CuAgNiCo (Pmm2, orthorhombic) was studied in SevenNet-0 (machine-learned potential), where its ΔE_f equals 0.25 eV atom⁻¹.

ordered Hf0.25Zr0.75P (P-3m1, trigonal) (ordered P-3m1 structure with 20% unlike-atom pairs) was studied in PBEsol, where its ΔE_f equals -1.46 eV atom⁻¹.

CdSr2O3 (I4/mmm, tetragonal) was studied in SevenNet-l3i5 (machine-learned potential), where its ΔE_f equals -2.16 eV atom⁻¹.

Within MACE-MPA-0 (machine-learned potential), GeS2 (P41212) is found to have a ΔE_f of -0.27 eV atom⁻¹. Experiment gives GeS2 (P21/c) a formation enthalpy of -125 kJ/mol (at 298 K, by fluorine bomb calorimetry).

RhC4N2H4Br2 (Cmmm, orthorhombic) was studied in rVV10, where its ΔE_f equals -0.21 eV atom⁻¹.

Sc2MgTe4 (Ama2, orthorhombic) was studied in PBEsol, where its ΔE_f equals -0.83 eV atom⁻¹.

Hf3Nb3GeSi2 (P-62m, hexagonal) was studied in PET-OMat-S (machine-learned potential), where its ΔE_f equals -0.51 eV atom⁻¹.

BSiSbN4 (R3, rhombohedral) was studied in PBEsol, where its ΔE_f equals -0.40 eV atom⁻¹.

Nb2Ti3Si4 (P21/c) was studied in PBEsol, where its ΔE_f equals -0.86 eV atom⁻¹.

Within PBEsol, BaGe2Te3 (P-3m1, trigonal) is found to have a ΔE_f of -0.56 eV atom⁻¹.

Within MACE-MPA-0 (machine-learned potential), NbHfAgC (P2/m, monoclinic) is found to have a ΔE_f of -0.41 eV atom⁻¹.

KAsSeTe (R3m) was studied in r2SCAN, where its ΔE_f equals -0.54 eV atom⁻¹.